formula  space group  case  theory  remark  result  experiment
B4As4S7  P-1  -  r2SCAN+rVV10  -  bulk elastic modulus 30 GPa  -
CsAg2Te2  P4/nmm  -  r²SCAN  -  average volume per atom 30.4 A^3/atom  -
Ag4HgGe2S7  Cc  -  r2SCAN+rVV10  -  average volume per atom 22.2 A^3/atom  volume 22.32 Å³/atom (diffraction)
(0001)-oriented Ru5Os3PdPt surface  R3m  -  r²SCAN  on the Pd side of (0001), next to Pd  r2SCAN H2* dissociation barrier 0.12 eV; ETS(H2 dissociation, r²SCAN) 0.00 eV; E_ads(dissociated H2, adjacent fragments, r2SCAN) -0.69 eV  -
Zn8(SeO5)(SeO4)7  P1  -  HSE  -  formation energy -0.91 eV/atom  -
Zr2W3Re  P63/mmc  (11-22) surface  r²SCAN  -  surface energy 3.10 J/m^2  -
TlBiS2 (thallium bismuth sulfide)  R-3m  -  r²SCAN  -  average volume per atom 27.4 A^3/atom  volume 26.59 Å³/atom (295 K, diffraction)
CsBaPtAu  Pmmn  -  r²SCAN  -  magnetic moment per atom 0.00 μ_B/atom  -
Cs4ZnSe3  P21/m  -  G0W0 with spin-orbit coupling  -  calculated band gap 3.69 eV  -
Sr3MgHfN4  Pnna  neutral nitrogen vacancy, N-rich growth conditions  r2SCAN+rVV10  -  E_form 3.61 eV  -
K3TaO4  Pnma  -  r²SCAN  -  shear elastic modulus 18 GPa; Young's modulus (Y) 47 GPa  -
MgHf5TiTaN10  Cm  -  r²SCAN  -  calculated density 10.15 g/cm³; decomposition energy (negative if stable) 56 meV/atom; E_coh 6.92 eV/atom; density of states at the Fermi level 0.07 per eV per atom  -
SbO2(OH)·H2O  P21  -  r2SCAN+rVV10  -  bulk elastic modulus 72 GPa  -
SrCa4O4(O2)  I4/mmm  -  r²SCAN  -  average volume per atom 14.0 A^3/atom  -
Y3Rh2  P4/mbm  -  GGA-PBEsol  -  calculated density 7.12 g/cm³; decomposition energy (negative if stable) 44 meV/atom; density of states at the Fermi level 0.64 per eV per atom  -
(010)-oriented Ba23HfN8F24 surface  Cm  -  r²SCAN  -  workfunction 1.98 eV  -
(010)-oriented Ba2Nb2O7 surface  Cmc21  -  r2SCAN+rVV10  -  surface energy 0.45 J/m^2  -
Mn4CoAs4  I4/m  -  r²SCAN  -  maximum local magnetic moment 3.49 μB; saturation magnetization 0.00 T; absolute spin polarisation at the Fermi level 0.00 %; lowest energy among non-FM spin configurations, referenced to FM -38.5 meV per magnetic atom  -
PbPdO2  Imma  -  r2SCAN+rVV10  -  magnetic moment per atom 0.00 μ_B/atom  -
TaRh  P4/mmm  -  r²SCAN  -  bulk elastic modulus 257 GPa  -
Cs2HfS3  Cmcm  -  r2SCAN+rVV10  -  average volume per atom 32.8 A^3/atom  -
(010)-oriented Ag2Cd2InV3O12 surface  Cc  -  r²SCAN  -  surface energy 0.65 J/m^2  -
Ca4BiI5  C2/m  -  r2SCAN+rVV10  -  magnetic moment per atom 0.00 μ_B/atom  -
RbHfAsS  R3m  -  HSE  -  calculated band gap 0.98 eV  -
Cu9Nb8O24  C2/m  -  r²SCAN  -  average volume per atom 13.7 A^3/atom  -
Ti2CoNi2Ga  P-3m1  -  r²SCAN  -  average volume per atom 12.8 A^3/atom  -
Ta4Ag3Al4C2  Pm  -  r²SCAN  -  formation energy -0.37 eV/atom  -
willemite-II silicon nitride  -  -  r²SCAN  -  magnetic moment per atom 0.00 μ_B/atom  -
tetragonal bismuth oxychloride  -  -  r2SCAN+rVV10  -  calculated density 7.75 g/cm³; decomposition energy (negative if stable) -119 meV/atom; E_coh 3.71 eV/atom  density 7.72 g/cm³ (bismoclite)
PdPtCdPb  Cmcm  -  r²SCAN  -  bulk elastic modulus 114 GPa  -
schafarzikite (FeSb2O4)  -  -  r2SCAN+U (on a learned potential's structures, which DFT didn't relax again where its forces were small, with any size correction from that potential's own relaxations)  -  migration energy Em of Cu_i along the easiest route 0.25 eV  -
CaLu2ZrSeS5  Cm  -  r2SCAN+rVV10  -  shear elastic modulus 32 GPa; Young's modulus (Y) 78 GPa  -